Computed values

| Crystal | Space group | System | Method | Remark | Maximum zone-center phonon frequency (no LO-TO splitting) [cm^-1] | lab value |
|---|---|---|---|---|---|---|
| H₂CdO₂ | - | two-dimensional (2D) nanosheet, biaxial in-plane strain ε = +1% | r²SCAN | without LO-TO splitting | 3855 | - |
| SnSrTi2O6 | Fm-3m | - | MACE-MPA-0 (machine-learned potential) | without LO-TO splitting | 797 | - |
| gallium(III) antimonide | Pa-3 | - | GGA-PBEsol | without LO-TO splitting | 203 | GaSb (zinc blende, F-43m): highest zone-centre phonon 225.6 cm⁻¹ (Raman scattering) |
| TiMoAl2 | P4/mmm | - | PET-OMat-S (machine-learned potential) | without LO-TO splitting | 303 | - |
| 2H-tungsten(IV) selenide | - | -1.2% (0001) biaxial strain | r2SCAN+D3(BJ)-ATM | without LO-TO splitting | 313 | unstrained WSe2 (P63/mmc): highest zone-centre phonon 310 cm⁻¹ (resonant Raman scattering) |
| zirconium orthosilicate | Cmmm | - | MACE-MPA-0 (machine-learned potential) | without LO-TO splitting | 804 | ZrSiO4 (zircon, tetragonal, I41/amd): highest zone-centre phonon 1008 cm⁻¹ (Raman spectroscopy) |
| InGaS₃ | R32 | - | MACE-MPA-0 (machine-learned potential) | without LO-TO splitting | 322 | - |
| ZrPI | - | two-dimensional (2D) nanosheet, biaxial in-plane strain ε = +2% | DFT-LDA | without LO-TO splitting | 312 | - |
| TaNbRu₆ | P4/mmm | - | PET-OMAD-S (machine-learned potential) | without LO-TO splitting | 217 | - |
| lead zirconate titanate 50/50 | P4/mmm | initially P4/mmm | GGA-PBE | without LO-TO splitting | 761 | - |
| AuAgPb₂ | Fm-3m | - | MACE-MPA-0 (machine-learned potential) | without LO-TO splitting | 67 | - |
| Ba₂SrTi₃O₉ | Cmmm | - | MACE-MPA-0 (machine-learned potential) | without LO-TO splitting | 733 | - |